First-principles data

PBE+D3(BJ) gives monoclinic Hf2P3I3 in Pm (+0.8% isotropic strain within the (001) plane) a mean density of states in a window of roughly ±0.2 eV centred on E_F of 0.188 states/eV per atom, an elastic strain energy of 0.657 meV per atom and an avg. in-plane stress (+ = tension) of 0.579 GPa. DFT (LDA) predicts that a sheet of C (-1% uniaxial strain in its plane, at right angles to a shortest lattice vector) has a min. optical phonon freq. at Γ (imag. as negative) of 892.7 1/cm. DFT-PBEsol predicts that Ba2Cu2PSb in P-6m2 has an a-axis length of 4.347 angstrom, a c of 9.364 angstrom, a density ρ of 6.008 g/cm3, an average nearest-neighbor distance of 2.784 angstrom, a shortest Cu nearest-neighbour distance of 2.510 angstrom and a maximum first-shell Cu–neighbour separation r_max of 2.510 angstrom. DFT-PBEsol gives rhombohedral InNaH4 in R-3m a volume per atom of 11 Å^3/atom. DFT-PBE gives monoclinic TiSiC2 in Cm (+1.6% isotropic strain within the (001) plane) a volume per atom of 12 Å^3/atom. SevenNet-l3i5 (machine-learned potential) gives rhombohedral Cu2F3 in R-3c a volume per atom of 12 Å^3/atom. r2SCAN+D3(BJ) predicts that 3R-tantalum disulphide in R3m (at 2 GPa) (remark: without LO-TO splitting) has a highest phonon wavenumber at q = 0 (without LO–TO splitting) of 415 1/cm. Measurements on TaS2 (2H, P63/mmc) at ambient pressure find a highest zone-centre phonon of 400 cm⁻¹ (Raman spectroscopy). DFT-PBEsol gives tetragonal BiAgO2 in P4mm (at 1.5 GPa) (remark: without LO-TO splitting) a highest phonon wavenumber at q = 0 (without LO–TO splitting) of 376 1/cm. MACE-MPA-0 (machine-learned potential) predicts that monoclinic B3NPAs in Cm (at 2.5 GPa) has a volume per atom of 10 Å^3/atom. GFN1-xTB (tight binding) predicts that trigonal AlGa2P2As in P3m1 has a C44 of 30.21 GPa. BLYP predicts that rhombohedral PbTh in R-3m has a volume per atom of 33 Å^3/atom. Experiment gives PbTh (I41/amd) a volume of 29.15 Å³/atom (diffraction). DFT-PBEsol gives hexagonal MgNaP in P63mc (+1.5% isotropic strain within the (0001) plane) an elastic strain energy of 4.292 meV per atom and an avg. in-plane stress (+ = tension) of 1.727 GPa. DFT-r2SCAN gives Sr3Hg in Fm-3m (remark: doubtful: it includes the strain energy of another functional's geometry) a formation energy from the elements of -0.1 eV per atom. DFT-PBE gives Al2Cu in C2/m (-1% biaxial strain in the (001) plane) a volume per atom of 15 Å^3/atom. As measured, unstrained Al2Cu (I4/mcm) has a volume of 14.96 Å³/atom (diffraction). DFT-PBE predicts that cubic ReSTe in F-43m (-0.75% isotropic strain within the (001) plane) has a volume per atom of 22 Å^3/atom. Measurements on unstrained ReSTe (F-43m) find a volume of 21.11 Å³/atom (296 K, diffraction). MACE-MPA-0 (machine-learned potential) gives rhombohedral Al3In2N2As3 in R3m a formation energy from the elements of -0.2 eV per atom. DFT-PBE gives hexagonal WP (tungsten monophosphide) in P63mc a volume per atom of 16 Å^3/atom. Experiment gives WP (Pnma) a volume of 14.39 Å³/atom (diffraction). DFT-HSE06 gives CuPt-type GaInAs2 (-1.5% isotropic strain within the (0001) plane) a calculated bandgap energy of 0.6 eV. When unstrained Ga0.5In0.5As (alloy, F-43m) is measured, the band gap is 0.75 eV. DFT-PBE gives ThCr2Si2-type Pd2LaAs2 (-2% isotropic strain within the (001) plane) a volume per atom of 20 Å^3/atom. PBE0@PBE predicts that quartz (silicon(IV) oxide) in P3221 (-2% isotropic strain within the (0001) plane) has a calculated E_g^dir of 8.691 eV. Experimentally, unstrained SiO2 (P42/mnm) has an optical gap of 8.75 eV (single crystal, 290 K, optical absorption threshold). DFT (LDA) gives trigonal GaIn2AsSb2 in P3m1 (at 3 GPa) (remark: without LO-TO splitting) a highest phonon wavenumber at q = 0 (without LO–TO splitting) of 232 1/cm. rigid-ion Morse (force field) gives rutile germanium(IV) oxide (-1% isotropic strain within the (001) plane) an elastic strain energy of 3.064 meV per atom and an avg. in-plane stress (+ = tension) of -5.318 GPa. DFT-PBEsol gives monoclinic Al3InSe6 in Cm (remark: doubtful) a reciprocal of the direction-averaged inverse hole effective mass of 1.241 mₑ. DFT-PBEsol predicts that rhombohedral WZnF6 in R-3 has a calculated bandgap energy of 0.0 eV. DFT-PBEsol predicts that zincblende copper monochloride (+1% uniaxial strain parallel to [001]) has an elastic strain energy of 0.102 meV per atom and a σ (uniaxial, tension positive) of 0.177 GPa. rSCAN predicts that monoclinic NiPtIr2Si4 in Pm has a mean density of states in a window of roughly ±0.2 eV centred on E_F of 0.224 states/eV per atom. DFT-PBE predicts that tetragonal FeScRbN2 in P-4m2 (remark: not the ground state) has a density ρ of 3.665 g/cm3, an average nearest-neighbor distance of 2.289 angstrom, an a-axis length of 3.885 angstrom, a c of 6.433 angstrom and a ⟨d⟩ from the Fe site to its 4 NNs of 2.070 angstrom. DFT-PBEsol predicts that cubic YCs3Br6 in Fm-3m (at 6 GPa) (remark: doubtful) has a reciprocal of the direction-averaged inverse hole effective mass of 0.740 mₑ. PET-OMat-S (machine-learned potential) predicts that orthorhombic Pb2GeSi5 in Cmm2 has a bulk modulus K of 56 GPa. SCAN gives fcc elemental antimony a mean density of states in a window of roughly ±0.2 eV centred on E_F of 0.664 states/eV per atom. DFT-PBE predicts that orthorhombic VNbN2 in Ama2 has a volume per atom of 10 Å^3/atom. DFT-PBEsol gives trigonal Sc2YN3 in P-3m1 a volume per atom of 12 Å^3/atom.